Calculated properties

TaMnGe<sub>4</sub> (C2/m, no. 12) by PET-OMat-S (machine-learned potential) => formation energy -0.05 eV/atom
MnP-type NiSi (Pnma) by PBE => formation energy -0.50 eV/atom; vs experiment: formation enthalpy -86.3 kJ/mol, or -0.447 eV/atom
Lu8Te (P-62m) by r²SCAN => formation energy -0.33 eV/atom
ReSTe (R3m, no. 160) by PET-OMAD-S (machine-learned potential) (remark: doubtful: it includes the strain energy of another functional's geometry) => formation energy -0.03 eV/atom
BaFe<sub>2</sub>Al<sub>9</sub> (P6/mmm, no. 191) by PBEsol => formation energy -0.34 eV/atom
NaBiZr<sub>2</sub>O<sub>6</sub> (C2/m, no. 12) by MACE-MPA-0 (machine-learned potential) => formation energy -2.61 eV/atom
Tl<sub>4</sub>C<sub>2</sub>TeS (R3m, no. 160) by r2SCAN+D3(BJ)+SOC (remark: doubtful: it includes the strain energy of another functional's geometry) => formation energy 0.78 eV/atom
In5GaP3Sb3 (Pm) by PBE+D4 (remark: doubtful: it includes the strain energy of another functional's geometry) => formation energy -0.06 eV/atom